Calculated properties

LiCaSeI (space group P63mc) was studied in HSE06, where its theoretical band gap E<sub>g</sub> equals 4.23 eV.
Within r2SCAN, NbFeGe (space group Pnma) is found to have a rigidity modulus of 83 GPa and a modulus of elasticity in tension of 216 GPa.
orthorhombic CrI<sub>2</sub> was studied in r2SCAN+rVV10, where its volume equals 33.4 Å³ per atom. Experiment gives CrI2 (Cmc21) a volume of 33.43 Å³/atom (diffraction).
Within r2SCAN+U, SrNiO<sub>2</sub> (space group Cmcm) is found to have a volume of 13.8 Å³ per atom. In the lab, it shows a volume of 14.34 Å³/atom (diffraction).
LiTi<sub>9</sub>Co<sub>2</sub>C<sub>9</sub> (space group P4/mmm) was studied in r2SCAN (remark: the magnetic order is undecided), where its maximum local magnetic moment equals 1.78 μB, its J<sub>s</sub> equals 0.00 T, its modulus of the electron spin polarization P(E<sub>F</sub>) equals 0.00 % and its ferromagnetic stabilization energy relative to the lowest competing magnetic order equals -4 meV per magnetic atom.
Li<sub>2</sub>Mn<sub>4</sub>FeAlO<sub>8</sub> (space group Cc) was studied in r2SCAN+U, where its magnetisation μ₀M with spins free to rotate equals 0.00 T and its net moment per magnetic atom from an unconstrained noncollinear calculation equals 0.00 μB.
Ag3InGeO5 (space group Amm2) was studied in r2SCAN, where its magnetic moment equals 0.00 μB/atom.
Na<sub>2</sub>Mg<sub>3</sub>Pb<sub>2</sub> (space group P4<sub>2</sub>/mcm) was studied in r2SCAN, where its magnetic moment equals 0.00 μB/atom.
Within r2SCAN+rVV10, AgMo(PO<sub>4</sub>)F<sub>2</sub> (space group P2<sub>1</sub>2<sub>1</sub>2<sub>1</sub>) is found to have a volume of 12.6 Å³ per atom.
Cu<sub>3</sub>Ga<sub>2</sub>Sb<sub>3</sub> (space group P1) was studied in r2SCAN+rVV10, where its mass density equals 6.51 g cm⁻³, its energy above the convex hull of competing phases equals 201 meV per atom, its E<sub>coh</sub> per atom equals 3.26 eV atom⁻¹ and its total DOS at the Fermi energy equals 0.16 per eV per atom.
Within AFQMC on cohesion (with the RPA's size correction), Zn<sub>3</sub>TeO<sub>6</sub> (space group R3) is found to have an AFQMC cohesive energy of 3.79 eV atom⁻¹ and a correlation share of E<sub>coh</sub> of 50 %.
Fe<sub>7</sub>IrO<sub>12</sub> (space group R3) was studied in r2SCAN+U, where its rigidity modulus equals 83 GPa and its modulus of elasticity in tension equals 221 GPa.
Within r2SCAN, Ta<sub>5</sub>Sn<sub>4</sub> (space group P4/m) is found to have a magnetic moment of 0.00 μB/atom.
VRh<sub>2</sub>Ir (space group Cmcm) was studied in r2SCAN, where its formation energy equals -0.47 eV atom⁻¹.
Zn<sub>2</sub>TiTe<sub>4</sub> (space group Cm) was studied in r2SCAN+rVV10, where its magnetic moment equals 0.00 μB/atom.
Within r2SCAN, ordered FeGe<sub>0.2</sub>Si<sub>0.8</sub> (space group P2<sub>1</sub>2<sub>1</sub>2<sub>1</sub>) (remark: the magnetic order is undecided) is found to have a magnetic moment of 0.00 μB/atom.
Within r2SCAN+rVV10, ScMg<sub>3</sub>TiSb<sub>4</sub> (space group C2/c) (NSP calculation) is found to have a formation energy of -0.50 eV atom⁻¹.
CaB<sub>2</sub>C<sub>2</sub> (space group I4/mcm) was studied in diffusion Monte Carlo on cohesion (with LDA's fixed nodes), where its DMC cohesive energy equals 6.24 eV atom⁻¹.
Within r2SCAN, Ni<sub>2</sub>AlZr<sub>2</sub>N<sub>5</sub> (space group Pc) is found to have a theoretical smallest direct band-gap energy E<sub>g</sub>,dir of 0.29 eV.
A (111) slab of BiPaCl<sub>8</sub> (space group Pnma) was studied in r2SCAN+rVV10, where its surface energy σ equals 0.13 J m⁻².
Within r2SCAN+rVV10, CdZn<sub>2</sub>Be<sub>2</sub>Te<sub>5</sub> (space group C2) is found to have a magnetic moment of 0.00 μB/atom.
Ta<sub>2</sub>Se<sub>3</sub> (space group P2<sub>1</sub>/m) was studied in r2SCAN, where its formation energy equals -0.85 eV atom⁻¹.
Fe<sub>5</sub>ZnAl<sub>9</sub> (space group I4) was studied in r2SCAN, where its magnetic moment equals 0.00 μB/atom.
Y<sub>3</sub>NiHfN<sub>5</sub> (space group C2/m) was studied in r2SCAN, where its theoretical smallest direct band-gap energy E<sub>g</sub>,dir equals 0.77 eV.